Calculated properties

crystal  space group  case  method  remark  result  experimental value
NbPt₃  Pm-3m, No. 221  -  DFT (PBEsol)  -  density of electronic states g(E) within roughly 0.2 eV on either side of the Fermi level 1.341 states/eV per atom; mean Fermi velocity ⟨vF⟩ 2.549 10⁵ m/s; Voigt–Reuss–Hill shear modulus 89.92 GPa; polycrystalline Young's modulus (Hill) 243.7 GPa; C11 385.6 GPa; C12 228.6 GPa  -
ordered PbTe₀.₅Se₀.₅  P4/mmm, No. 123  in the Ba₂TeSe lattice  WC  -  density of electronic states g(E) within roughly 0.2 eV on either side of the Fermi level 0.565 states/eV per atom; mean Fermi velocity ⟨vF⟩ 3.388 10⁵ m/s  -
F₄HLi₅  R-3m, No. 166  under biaxial strain of +4.5% in the (0001) plane, other dimensions fixed  SG4  -  electron band mass 0.74 m_e  -
ordered V₃Sn₀.₅Si₀.₅  Pm-3, No. 200  -  HSE06 hybrid DFT  -  calculated bandgap 0.00 eV  -
O₇Ru₂Y₂ pyrochlore  -  -3% (001) biaxial strain  MACE-MPA-0 (machine-learned potential)  -  strain energy Es 20.89 meV/atom; half-trace of the in-plane stress tensor (compression negative) -9.283 GPa  -
AlIn₂N₅Sc₂  R3m, No. 160  -  DD-r2SCANH  -  calculated smallest direct gap 2.756 eV  -
PbSe₃Sn₂  P2₁/m, No. 11  -  DFT (PBEsol)  -  average volume per atom 26.9 A^3/atom  -
CaSnNb2O8  I-4m2  -  r2SCAN meta-GGA  -  average volume per atom 13.7 A^3/atom  -
C₂Cr₃Ga  P6₃/mmc, No. 194  -  DFT (PBEsol)  -  enthalpy of formation -0.13 eV/atom  -
LuNi2 Laves phase  Fd-3m  -  MACE-MPA-0 (machine-learned potential)  -  average volume per atom 14.8 A^3/atom  volume = 14.81 Å³/atom (diffraction)
8H-CSi  -  -1.6% (11-20) biaxial strain  HSE06 hybrid DFT  -  out-of-plane strain ε⊥ for the (11-20) orientation 0.591 %  -
In₂Sb₇  P-31m, No. 162  -  r2SCAN meta-GGA  doubtful  density of electronic states g(E) within roughly 0.2 eV on either side of the Fermi level 0.326 states/eV per atom  -
chalcopyrite AgAlTe₂  -  +3% (100) biaxial strain  HSE06 hybrid DFT  -  electron band mass 0.14 m_e  -
TiCrSb  Pnma  -  DFT (PBEsol)  -  average volume per atom 16.9 A^3/atom  -
MoSe₃Te₃W₂  P3m1, No. 156  at 2 GPa  HSE06 hybrid DFT  -  density of electronic states g(E) within roughly 0.2 eV on either side of the Fermi level 0.221 states/eV per atom  -
BiCoGaInLa  P1, No. 1  -  HSE06 hybrid DFT  doubtful: it includes the strain energy of another functional's geometry  E − E(Pmmm ordering) 60.49 meV/atom  -